Simulation summary

| formula | space group | case | measured | functional | remark | result |
|---|---|---|---|---|---|---|
| Al₂InP₃ | I4̄m2 | under an applied pressure of 8 GPa | - | r2SCAN meta-GGA | without LO-TO splitting | ω_max(Γ) 478 cm^-1 |
| Mo₂WNb | P4/mmm | - | - | DFT-LDA | - | DOS within ~0.2 eV of EF 0.473 states/eV per atom; mean Fermi speed 7.571 10⁵ m/s |
| CdCN₂ (cadmium carbodiimide) | R3̄m | +1.6% (112̄0) biaxial strain, out-of-plane dimension fixed | - | HSE06 hybrid DFT | - | theoretical energy band gap 3.51 eV |
| Al2S2ClBr | Cm | - | - | BLYP+D3 | - | heat of formation -1.68 eV/atom |
| L12 TiCo3 | Pm-3m | +1.2% biaxial strain in the (110) plane | unstrained TiCo3 (Pm-3m): volume = 11.80 Å³/atom (diffraction) | GGA-PBEsol | - | V/N 11.3 Å³ per atom |
| CdS (cadmium monosulfide) | P4₂/mnm | - | CdS (P63mc): band gap = 2.42 eV | GGA-PBEsol | - | theoretical energy band gap 1.18 eV |
| InAlTe3 | Cmc21 | - | - | r²SCAN+D3(BJ) | - | heat of formation -0.45 eV/atom |
| CuMgZnAlTe4 | I-4 | - | - | HSE06 hybrid DFT | - | theoretical energy band gap 2.38 eV |
| ZnCdMg₂Se₂S₂ | C2 | - | - | PET-MAD-S 1.6 (machine-learned potential) | - | V/N 24.1 Å³ per atom |
| Al₂Sc₃N₅ | R3̄m | +3% (0001) biaxial strain, out-of-plane dimension fixed | - | evGW0@r²SCAN | - | theoretical lowest direct band-gap energy E_dir 3.110 eV |
| CClF₃ (Freon 13) | Cmc2₁ | under an applied pressure of 6 GPa | - | HSE06+D3 | - | maximum distance from F to its first-shell neighbors 1.331 Å; volume change -26.88 % |
| NiMoGe | P6̄m2 | - | - | SCAN+rVV10 | - | V/N 13.2 Å³ per atom |
| Au₃Nb | P4/nmm | - | - | PBEsol+DMFT | - | maximum long-time d-shell magnetic moment in the paramagnetic phase 0.249 μ_B; maximum short-time (τ = 0) d-shell moment 1.764 μ_B; m*/m_band 1.144 |
| Be2Sn2PAs3 | C2 | +1.5% biaxial strain in the (001) plane | - | HSE06 hybrid DFT | - | V/N 21.9 Å³ per atom |
| Cd₅MgSe₄Te₂ | P31m | - | - | PET-OMat-S+D3(BJ) (machine-learned potential) | - | lowest ω_opt(Γ) (< 0 if imaginary) 28.19 cm^-1; direction-averaged lattice contribution to the thermal conductivity at room temperature 2.132 W/mK; 300 K lattice thermal conductivity (LTC) transverse to the c axis 2.143 W/mK; lattice thermal conductivity in the c direction at room temperature 2.110 W/mK; average lattice thermal conductivity of the isotopically pure crystal at room temperature 2.154 W/mK |
| AlRhCo₂ | P4/mmm | - | - | HSE06 hybrid DFT | - | heat of formation -0.58 eV/atom |
| Ba₂AlTaO₆ (barium aluminum tantalate) | Fm3̄m | under an applied pressure of 15 GPa | - | GGA-PBEsol | - | V/N 11.6 Å³ per atom |
| MgCd3S2TeSe | Cm | - | - | MACE-MPA-0+D3(BJ) (machine-learned potential) | - | aggregate shear-wave velocity VS 1.659 km/s; elastic Debye temperature θD 184.2 K |
| Z-phase CrTaN | - | +0.75% (001) biaxial strain | - | MACE-MPA-0 (machine-learned potential) | - | V/N 11.2 Å³ per atom |
| B2 RuV | - | - | volume = 13.37 Å³/atom (diffraction) | HISS | - | V/N 12.9 Å³ per atom |
| B1 calcium monoselenide | - | - | density = 3.806 g/cm³, a = 5.91 Å (host lattice for dilute Eu2+ doping) | GGA-PBEsol | - | volumetric mass density 3.897 g/cm3; mean nearest-neighbor separation 2.938 Å; unit-cell edge length a 5.876 Å; average Ca-site bond length (6 nearest neighbors) 2.938 Å |
| Na2SrOsO6 | Fm-3m | - | - | GGA-PBEsol | doubtful | directional harmonic mean hole mass ⟨1/mh*⟩⁻¹ 2.845 m_0 |
| CuAuSn | I4/mmm | +1.5% biaxial strain in the (001) plane | - | r²SCAN+SOC | - | V/N 18.2 Å³ per atom |
| rock-salt SrS | Fm-3m | -0.8% uniaxial strain along [111] | unstrained SrS (Fm-3m): volume = 27.27 Å³/atom (diffraction) | PET-OMAD-S (machine-learned potential) | - | V/N 26.5 Å³ per atom |